Simulation summary

According to r²SCAN, tetragonal rutile SnO₂ has a volume per atom of 12 Å^3/atom. As measured, it has a volume of 11.92 Å³/atom (diffraction).

At the PBEsol level, Na₆BiSbO₈ (P2) (-3% (100) biaxial strain) shows a computed minimum direct band gap of 1.393 eV.

At the PBEsol level, Lu3InN4 (C2/m) (C2/m order with 46% unlike pairs) shows a ρ_calc of 11.12 g/cm3, an average nearest-neighbor distance ⟨dNN⟩ of 2.331 Å, a cell parameter a of 11.54 Å, a b-axis lattice constant of 6.626 Å, a lattice parameter c of 5.768 Å and a conventional-cell β of 109.5 degrees.

According to PBE, Al₆P₂As₃Sb (Cm) (uniaxially strained by -0.8% along [001]) has a largest P–ligand distance in the first coordination shell of 2.427 Å and a mean lateral strain ε_lat of 0.155 %.

According to GFN1-xTB (tight binding), GeSi4C (P3m1) (-1% biaxial strain in the (0001) plane) has an electronic density of states near the Fermi level (within about 0.2 eV) of 0.079 states/eV per atom, an elastic strain energy of 2.147 meV per atom and an average in-plane stress (tensile positive) of -1.730 GPa.

According to LDA, GaSiGe₂ (P1̄) has a ρ_calc of 5.904 g/cm3 and an average nearest-neighbor distance ⟨dNN⟩ of 2.523 Å.

At the PBE level, Pt3Al (Pm-3m) shows a volume per atom of 15 Å^3/atom.

According to rSCAN, NaCl-type ZrAs has a c44 of 41.04 GPa, an isotropic Poisson ratio (VRH) of 0.270, a longitudinal sound velocity vl (polycrystalline) of 5.653 km/s, a S-wave velocity of the polycrystalline material of 3.175 km/s and an elastic Debye temperature θD of 385.8 K.

At the SCAN level, matlockite PbFCl (at 4 gigapascals) shows a computed minimum direct band gap of 3.838 eV. Measurements on PbFCl (P4/nmm) at ambient pressure find a band gap of 5.2 eV (single crystal, reflection spectroscopy).

At the GFN1-xTB (tight binding) level, ordered Sn₀.₃₇₅Si₀.₆₂₅ (C2/c) (uniaxially strained by -2.4% along [100]) shows an elastic strain energy of 4.289 meV per atom and an applied uniaxial stress (σ > 0 for tension) of -2.244 GPa.

At the r²SCAN level, Cu₂AgF₃ (P3̄m1) shows a largest on-site spin moment of 0.162 Bohr magnetons.

At the PBE level, AlCu (P-6m2) (on the lattice of TiCu) shows an electronic density of states near the Fermi level (within about 0.2 eV) of 0.296 states/eV per atom and an average Fermi velocity of 9.344 10⁵ m/s.

At the RPBE level, ordered MnRhSb₀.₅As₁.₅ (Pm) shows an electronic density of states near the Fermi level (within about 0.4 eV) of 0.595 states/eV per atom and a largest on-site spin moment of 1.792 Bohr magnetons.

According to PBEsol, PdAuPb₄ (I422) ((001) plane strained biaxially by +2.4%, remaining dimensions unchanged) has an electronic density of states near the Fermi level (within about 0.2 eV) of 0.470 states/eV per atom.

At the HSEsol level, KBiTi₂O₆ (Fm3̄m) shows a computed minimum direct band gap of 2.861 eV. Experimentally, K0.5Bi0.5TiO3 (alloy, P4mm) has an optical gap of 3.01 eV (ceramic, direct, (αhν)^2 plot, UV-visible Tauc plot).

At the LDA level, L12 TaIr3 (Pm-3m) (+1.5% biaxial strain in the (001) plane) shows an electronic density of states near the Fermi level (within about 0.2 eV) of 0.394 states/eV per atom and an average Fermi velocity of 5.875 10⁵ m/s.

At the r²SCAN level, TiMoN₂ (P6₃/mmc) (remark: without LO-TO splitting) shows a highest optical phonon frequency at Γ of 597 cm-1.

At the SevenNet-0 (machine-learned potential) level, Ba2LaRuO6 (P-1) (-1% uniaxial strain along [100]) shows an elastic strain energy of 0.436 meV per atom and an applied uniaxial stress (σ > 0 for tension) of -0.883 GPa.

At the PBE+D3(BJ) level, WMoS4 (P-6m2) shows a volume per atom of 17 Å^3/atom.

At the r²SCAN level, NaFe₅O₈ (R3̄m) shows a largest on-site spin moment of 4.030 Bohr magnetons.

According to PBEsol, ordered Ga₀.₅Al₀.₅Sb₀.₂₅As₀.₇₅ (P4̄m2) (remark: without LO-TO splitting) has a highest optical phonon frequency at Γ of 369 cm-1.

According to LDA, ordered Hf₀.₄Zr₀.₆N (R3̄m) (remark: doubtful: it includes the strain energy of another functional's geometry) has a formation energy of -2.2 eV/atom.

According to r²SCAN, CdSn₂O₃ (C2/m) (uniaxially strained by +1.2% along [010]) has a cell parameter a of 9.922 Å, a b-axis lattice constant of 5.554 Å, a lattice parameter c of 8.483 Å, a ρ_calc of 6.170 g/cm3, an average nearest-neighbor distance ⟨dNN⟩ of 2.164 Å and a smallest first-neighbour distance of tin of 2.127 Å.

At the PET-MAD-S 1.6 (machine-learned potential) level, Ca₃PSb (Pmm2) (remark: without LO-TO splitting) shows a highest optical phonon frequency at Γ of 282 cm-1.